DFT results

Calculations on PbHfO2S in P4/mmm (at 15 GPa) with rev-vdW-DF2 yield a conduction-band effective mass of 0.16 mₑ.

With PBE, we obtain for Si3GeO8 in P4/mmm a V/N of 8.4 Å3/atom.

With PBEsol, we obtain for Li2CuGaAs2 in R3m (at 10 GPa) a V/N of 14.7 Å3/atom.

With PBE, we obtain for gamma-Ni a density of states within about 0.2 eV of the Fermi energy of 1.544 states/eV per atom, an average v_F of 3.012 10⁵ m/s, a spin polarization near E_F of -78.56 % and a maximum local spin moment of 0.650 μB. In experiments on Ni (Fm-3m), the ordered moment is 0.6 μB (for Ni, reduced to saturation at 0 K).

With r2SCAN, we obtain for In2GaAlS6 in P-6m2 a m_h* (harmonic average over directions) of 1.080 mₑ, a Voigt–Reuss–Hill shear modulus of 32.80 GPa, a VRH-averaged elastic modulus E of 87.24 GPa, an elastic constant C11 of 123.1 GPa and an elastic constant C12 of 85.19 GPa.

Calculations on alpha-Ge3N4 with PET-OMat-S (machine-learned potential) yield a formation energy per atom of -0.11 eV atom⁻¹. In experiments on Ge3N4 (phase not stated), the formation enthalpy is -65.27 kJ/mol (298 K).

With PET-MAD-S 1.6 (machine-learned potential), we obtain for InGa5AlSb7 in R3m (+0.8% (10-10) biaxial strain) an elastic strain energy of 1.146 meV/atom and a half-trace of the in-plane stress tensor (compression negative) of 0.754 GPa.

With WC, we obtain for HfTiN2 in P4/mmm (at 5 gigapascals) a density of states within about 0.2 eV of the Fermi energy of 0.383 states/eV per atom and an average v_F of 7.802 10⁵ m/s.

With rev-vdW-DF2, we obtain for GeF2 in P212121 (-4.5% biaxial strain in (100), no Poisson relaxation) (remark: doubtful) a m_h* (harmonic average over directions) of 3.790 mₑ.

Calculations on Co2PtNiSi4 in Pm with PBEsol yield a V/N of 12.4 Å3/atom.

Calculations on a nanosheet of In2SbF with vdW-DF-C09 (remark: doubtful) yield a CBM depth below vacuum of 3.18 eV.

With SevenNet-0 (machine-learned potential), we obtain for SnSi4 in R3m (+1.2% (0001) biaxial strain) a V/N of 23.1 Å3/atom.